Calculated properties

[rSCAN] Si4Ge3C (No. 215), Al substitutional on Si, x_Al = 25%: density of states within about 0.4 eV of the Fermi level = 0.248 states/eV per atom
[GGA-PBEsol] α-lead(II) oxide, free-standing 2D crystal, 1-layer slab: ionization energy = 4.65 eV
[TPSS] InGa5N6 (No. 1): calculated widest gap near the Fermi level = 1.145 eV, calculated gap between filled and empty levels = 1.145 eV
[HSEsol] ilmenite-type magnesium metagermanate (No. 148): calculated band gap = 5.66 eV; vs measured: MgGeO3 (Pbca): optical gap = 5.68 eV (polycrystal, 295 K, diffuse reflectance)
[LAK] WMo3N4 (P-6m2), Cl substituting for N (next to 6 Mo), 1 in 16 (remark: doubtful: it includes the strain energy of another functional's geometry): substitution energy = 4.66 eV
[rVV10] ordered In0.5Ga0.5S (No. 186), free-standing 2D crystal, N = 2 layers: cleavage energy = 0.32 J/m2
[GGA-PBEsol] MoFe(010) (No. 67), 4.2 Å slab: surface energy = 2.78 J/m2
[HSE06@PBE] MoSeTe (P-3m1), sheet, 1 layer: calculated band gap = 1.84 eV
[GGA-PBE] fluorite CdF2 (Fm-3m), (111) surface, 19.0 Å film: ionization energy = 8.26 eV; vs measured: CdF2 (Fm-3m): ionisation energy = 11.7 eV (photoemission threshold, Ar-sputtered and annealed surface, UPS)
[PW91] CoNiGeSi (Pmn21) (remark: doubtful: it includes the strain energy of another functional's geometry): energy of formation = -0.39 eV/atom
[GGA-PBEsol] Mg2Zn5O7 (No. 160), Y substitutional on Mg (site 2 of 2), 1-in-6 replacement (remark: doubtful: it includes the strain energy of another functional's geometry): substitution energy = -0.53 eV
[HSE06@PBE] alpha-cesium lead bromide: calculated band gap = 2.14 eV
[GGA-PBEsol] FeCoNiPt (Imm2): density of states within about 0.4 eV of the Fermi level = 1.100 states/eV per atom, spin polarisation near the Fermi level = -40.44 %, largest spin moment on one atom = 2.657 μB, energy of mixing from FeCoNi2 and FeCoPt2 in the P4mm structure = -30.60 meV/atom
[GGA-PBE] Si (Ia-3), neutral Si vacancy, 32-atom cell: mean outward shift of the defect site's first shell of neighbours = -0.397 Å, largest shift of a host atom = 1.133 Å
[HSE06@PBE] BiSbTe3 (No. 160), free-standing 2D crystal, N = 3 layers (remark: doubtful): ionization energy = 4.87 eV
[PBE+D3] bismuth telluride (Bi2Te3) (No. 166), free-standing 2D crystal, N = 2 layers: ionization energy = 5.00 eV; vs measured: Bi2Te3 (R-3m): ionisation energy = 5.3 eV (photoemission threshold)
[GGA-PBE] La6In2CO (P4/mmm), N substituting for O, 1 in 4: substitution energy = 2.80 eV
[PBE+D3] CaCd2P2 (P-3m1) (remark: doubtful: it includes the strain energy of another functional's geometry): energy of formation = -0.63 eV/atom
[r²SCAN] zirconium dioxide (ZrO2) (No. 29), (100) face, 8.0 Å slab (remark: doubtful: the cells may differ in a second way, such as a distortion that only some of them made, so their differences needn't come from the stated change): ionization energy = 7.47 eV
[GGA-PBEsol] titanium dioxide-B: lattice constant a = 12.17 Å, lattice constant b = 3.733 Å, lattice constant c = 6.535 Å, density = 3.737 g/cm³, mean distance to the nearest neighbour = 1.851 Å, β of the conventional cell = 107.0 °; vs measured: a = 12.197, b = 3.754, c = 6.535 Å (on the paper's own axes), density = 3.73 g/cm³ (TiO2(B), monoclinic)
[PET-MAD-S 1.6 (machine-learned potential)] In2GaSb2Bi (No. 44): bulk modulus = 40 GPa
[GGA-PBE] HfSiO (P4/nmm), N substituting for O, 1 in 8 (remark: doubtful: it includes the strain energy of another functional's geometry): substitution energy = 1.66 eV
[GGA-PBEsol] B2 NiAl (Pm-3m), (110) surface, 18.2 Å film: work function = 4.83 eV; vs measured: work function = 4.8 eV (single crystal, (110) face)
[PBE+D3(BJ)] LiH2N (P42/ncm): calculated widest gap near the Fermi level = 3.521 eV, calculated gap between filled and empty levels = 3.521 eV
[PBE+D3(BJ)] WSSe (No. 160), free-standing 2D crystal, N = 2 layers (remark: doubtful): ionization energy = 5.60 eV
[WC] delafossite LaCuO2(10-10) (No. 166), 7.8 Å slab (remark: doubtful: it includes the strain energy of another functional's geometry): surface energy = 1.78 J/m2
[GGA-PBE] indium (In), thin film exposing the (001) face, thickness ~11 Å, Al replacing the outermost In atoms: work function = 4.24 eV
[GGA-PBEsol] AuAg3In (No. 160), Hg substitutional on Au, doped with 25% mercury and biaxially strained by +1.5% in the (0001) plane: density of states within about 0.4 eV of the Fermi level = 0.306 states/eV per atom
[rVV10] ordered Hf0.6Zr0.4S1.8Se0.2 (No. 8), free-standing 2D crystal, 1-layer slab: energy of formation = -1.57 eV/atom
[mBJ] CsK5Cl6 (No. 12), Te substitutional on Cl (next to 6 K), x_Te = 5.56% (remark: doubtful): net spin moment of the cell = 1 μB, largest spin moment on one atom = 0.488 μB
[MS2] ordered Sn0.2Ge0.4Si0.4 (No. 8): calculated band gap = 0.00 eV
[r²SCAN+D3(BJ)-ATM] ordered SnS1.5Se0.5, neutral antisite Se on the S sublattice (site 1 of 3) in a sheet, 36-atom host supercell, chemical potentials taken from the elemental phases (remark: doubtful: it includes the strain energy of another functional's geometry): defect formation energy = 0.23 eV